First-principles data

Fe incorporated on the Zn sublattice (site 3 of 5) in MgO₆Zn₅ [Cm] (6.67% Fe doping) was studied in PBE0, where its calculated widest band gap in the vicinity of the Fermi level equals 1.742 eV, its calculated electronic gap between occupied and empty levels equals 1.213 eV, its total spin magnetic moment of the cell equals 4 Bohr magnetons and its largest on-site spin moment equals 3.280 Bohr magnetons.

Within PET-OMAD-S (machine-learned potential), the (100) surface of Ag₂PdSn [Pmmn] (7.0 Å thick film) is found to have a γ_surf of 0.89 J m⁻².

CdMnSSe [R3m] was studied in r2SCAN, where its density of electronic states g(E) within roughly 0.4 eV on either side of the Fermi level equals 0.028 states/eV per atom and its largest on-site spin moment equals 4.322 Bohr magnetons.

ordered In₀.₆Al₀.₄As₀.₂P₀.₈ [P1] was studied in PBE, where its unit cell dimension a equals 4.110 Å, its lattice parameter b equals 5.815 Å and its lattice parameter c equals 10.87 Å.

Within HSE06@PBE, the (112̄0) surface of ordered ZnS₀.₇₅Se₀.₂₅ [P3m1] (5.7 Å thick film) is found to have an electron affinity χ of 2.99 eV.

Within PBEsol, the (112̄0) surface of polar lithium osmate (5.0 Å thick film) is found to have a work function φ of 5.20 eV.

Within PBEsol, a (001) slab of CuNi (parent-cubic {311} orientation, thickness of about 8 Å, with replacement of the outermost copper by silver) is found to have a density of electronic states g(E) within roughly 0.2 eV on either side of the Fermi level of 1.020 states/eV per atom, a degree of spin polarisation around EF of -58.79 % and a largest on-site spin moment of 0.425 Bohr magnetons.

Within HSE06, ordered Mg₀.₅Cd₀.₅Te [R3m] is found to have a calculated energy band gap of 2.21 eV.

c-silicon was studied in HSE06, where its calculated smallest valence-to-conduction band gap at the same k-point equals 3.328 eV. Experiment gives it a smallest direct gap of 3.4 eV (300 K).

Ti incorporated on the Cr sublattice in lanthanum chromite (LaCrO₃) [R3̄c] (substitution level 1/8) was studied in LDA, where its total spin magnetic moment of the cell equals 2.005 Bohr magnetons and its largest on-site spin moment equals 2.750 Bohr magnetons.

ordered Sr₀.₅Ca₀.₅PbTi₂O₆ [I4/mmm] was studied in SevenNet-l3i5 (machine-learned potential) (remark: doubtful: the cell and its end members may not have kept one structure), where its SrPbTi₂O₆–CaPbTi₂O₆ mixing energy (P4/mmm endmembers as reference) equals 0.425 meV per atom.

Within PBE, BaZnPF [P4/nmm] is found to have a unit cell dimension a of 4.171 Å and a lattice parameter c of 9.519 Å. Measurements on BaZnPF (P4/nmm) find a = 4.156, c = 9.457 Å (293 K, diffraction).

Within LDA+U, a neutral Li interstitial in Li2CrO4 [Cmcm] (28-atom cell) is found to have a total spin magnetic moment of the cell of 1.001 Bohr magnetons and a largest on-site spin moment of 0.682 Bohr magnetons.

Within PBEsol, cubic BaSnO3 [Pm-3m] is found to have a bulk elastic modulus of 152 GPa. Measurements on it find a bulk modulus of 176 GPa (cubic perovskite, powder, 300 K, high-pressure synchrotron x-ray diffraction).

The (111) surface of cubic BaCl2 [Fm-3m] (17.1 Å film) was studied in LDA, where its calculated energy band gap equals 4.95 eV.

Within LDA, the (001) surface of Co₂Ni₃ [Immm] (6.1 Å thick film) is found to have a work function φ of 4.26 eV.